Computed values

We ran vdW-DF on HfTaC2 in P-4m2 and found that its mean atomic volume is 15.3 Å³/atom.
Experiment gives unstrained Mg2SiO4 (Pnma) a volume of 10.37 Å³/atom (295 K, diffraction). When olivine Mg2SiO4 (under uniaxial strain of -1.6% in the [100] direction) is calculated with rigid-ion Morse (force field), the mean atomic volume is 10.5 Å³/atom.
When GaAlN2 in R3m (R3m order with 50% unlike pairs) is calculated with LDA (remark: doubtful: it includes the strain energy of another functional's geometry), the ΔE relative to the R3m ordered structure (38% unlike pairs) is -0.953 meV atom⁻¹.
When SrMgF4 in Cmc21 is calculated with PBE0@PBE, the computed minimum direct band gap is 9.706 eV.
When ordered Sc0.8Al0.2N in C2/m, No. 12 (+2% biaxial strain parallel to (010)) is calculated with PBE, the computed minimum direct band gap is 1.164 eV.
When GaAlAsP in I212121, No. 24 is calculated with PET-OMAD-S (machine-learned potential), the modulus of rigidity (Hill average) is 39.80 GPa, the polycrystalline Young's modulus (Hill) is 101.1 GPa, the Poisson's ratio from the Hill-averaged bulk and shear moduli is 0.271, the HV (empirical estimate) is 6.009 GPa, the longitudinal sound speed in the polycrystalline material is 5.688 km s⁻¹ and the vt (polycrystal) is 3.189 km s⁻¹.
We ran PW91 on an isolated sheet of Zr2Sn2Te3Se5 and found that its E_vac − EF is 5.67 eV.
When In4Al2B2Sb3As5 in P1, No. 1 is calculated with PET-OMAD-S+D3(BJ) (machine-learned potential), the compression modulus is 65 GPa.
When titanium zirconium sulfide (TiZr2S6) in Immm, No. 71 is calculated with PBE, the E_f is -1.14 eV per atom.
When CdHF in F-43m, No. 216 is calculated with PW91, the computed minimum direct band gap is 2.349 eV.
When Hf3TiAl2C2 in P-3m1 (-0.75% biaxial strain in the (0001) plane) is calculated with r2SCAN, the lattice parameter along the a axis is 3.191 angstrom, the unit-cell edge length c is 28.46 angstrom, the volumetric mass density is 8.750 g/cm³, the nearest-neighbor distance averaged over all atoms is 2.391 angstrom, the shortest Ti–neighbor distance in the first coordination shell is 2.146 angstrom and the maximum first-shell bond length around titanium is 2.146 angstrom.
We ran PBE+D3(BJ) on Sn2TaSe3Te3 in P3m1, No. 156 and found that its volumetric mass density is 7.337 g/cm³, its nearest-neighbor distance averaged over all atoms is 2.765 angstrom, its lattice parameter along the a axis is 3.791 angstrom, its unit-cell edge length c is 18.88 angstrom and its ⟨d⟩ from the Ta site to its 6 NNs is 2.737 angstrom.